Calculated properties

At the HISS level, Ba2SnBi2 [Immm] shows a calculated band gap of 0.0 eV.
According to r2SCAN meta-GGA, Mg3Y3CuSi2(10-10) [P-62m] (12.4 Å film) has a calculated band gap of 0.0 eV.
According to HSE06 hybrid DFT, ScZrRuIn(1 1 0) [P4mm] (11.4 Å film) has a calculated band gap of 0.0 eV.
At the PBEsol+DMFT level, a film, in (001) orientation, of Fe5Co6Al (about 12 Å thick ({110} on the underlying cubic axes), with Ir for the outermost Co) shows a calculated band gap of 0.0 eV.
At the GAM level, Ag3InP2O8 [C2/m] shows a calculated band gap of 1.8 eV.
At the r2SCAN meta-GGA level, Ge2Si(1 0 0) [P2/m] (10.3 Å film, hydrogen-capped) shows a calculated band gap of 1.5 eV.
According to r2SCAN meta-GGA, the (010) surface of Mg2ZrIr3 [Cmmm] (13.4 Å film) has a calculated band gap of 0.0 eV.
According to rMS-RPBEl, AgCu(11-20) [R-3m] (4.1 Å film) has a calculated band gap of 0.0 eV.
At the r²SCAN+SOC level, RhZn2Ga [P63/mmc] shows a calculated band gap of 0.0 eV.
According to r²SCAN+rVV10+SOC, InSbSe2(11-20) [R-3m] (10.4 Å film) has a calculated band gap of 0.0 eV.
At the HSEsol level, DyCuAl [P-62m] shows a calculated band gap of 0.0 eV.
At the HSE06 hybrid DFT level, the (100) surface of SrRuP [P4/nmm] (4.0 Å film) shows a calculated band gap of 0.0 eV.
According to DFT (PBEsol), the (001) surface of Hf5Ru6Sn [Immm] (13.6 Å film) has a calculated band gap of 0.0 eV.
Measurements on bulk Ta2Ge (phase not stated) find a band gap of 0 eV (a metal, no gap). According to HSEsol, Ta2Ge(1 0 0) [Pnma] (6.8 Å film) has a calculated band gap of 0.0 eV.
According to HSE06 hybrid DFT, InGaAl4P6 [P1] has a calculated band gap of 2.3 eV.
According to r2SCAN meta-GGA, TaWGe [P-62m] has a calculated band gap of 0.0 eV.
According to WC, BaHfAu2Ga2 [P-6m2] has a calculated band gap of 0.0 eV.
At the HSE06 hybrid DFT level, Sc2SiTe(10-10) [R-3m] (5.7 Å film) shows a calculated band gap of 0.0 eV.
According to r2SCAN meta-GGA, Ag2PdO2(1 1 0) [C2/m] (11.3 Å film) has a calculated band gap of 0.4 eV.
At the HSE06 hybrid DFT level, In2GaAlSe6 [C2/c] shows a calculated band gap of 1.5 eV.
At the SCAN+rVV10 level, NaLiZnO2 [C2/m] shows a calculated band gap of 2.2 eV.
According to r2SCAN meta-GGA, MgMn2F6 [R-3] has a calculated band gap of 3.1 eV.
In experiments on bulk LiO (P63/mmc), the optical gap is 3.0 eV (powder, 295 K, UV/Vis diffuse reflectance). According to HSE06 hybrid DFT, LiO(11-20) [P-6m2] (7.8 Å film) has a calculated band gap of 3.7 eV.
According to r2SCAN meta-GGA, RuRh2Pt6 [C2/m] has a calculated band gap of 0.0 eV.
According to HSE06 hybrid DFT, Pb5SSe4(0 0 1) [I4/m] (12.1 Å film) has a calculated band gap of 1.7 eV.
Experiment gives bulk Sr2GaNbO6 (I4/m) a band gap of 3.8 eV (powder, diffuse reflectance). According to r2SCAN meta-GGA, Sr2GaNbO6(1 0 0) [I4/m] (5.5 Å film) has a calculated band gap of 4.0 eV.
When bulk Ca3N2 (α, anti-bixbyite, Ia-3) is measured, the band gap is 1.55 eV. At the HSE06 hybrid DFT level, Ca3N2(11-20) [P-3m1] (5.8 Å film) shows a calculated band gap of 1.3 eV.
In the lab, Ca2ZnN2 (I4/mmm) shows a band gap of 1.6 eV (crystalline Ca2ZnN2, powder). At the GW (G0W0 from PBE) level, Ca2ZnN2 [I4/mmm] shows a calculated band gap of 1.4 eV.
According to MGGAC, BaTiS4 [C2/c] has a calculated band gap of 1.8 eV.
According to HSE06 hybrid DFT, TaCo(1 1 0) [Cmcm] (12.7 Å film) has a calculated band gap of 0.0 eV.
According to HISS, InGa4NAs4(11-20) [R3m] (5.9 Å film) has a calculated band gap of 1.5 eV.
According to DFT (PBEsol), Y2Hf2Ir3 [R-3m] has a calculated band gap of 0.0 eV.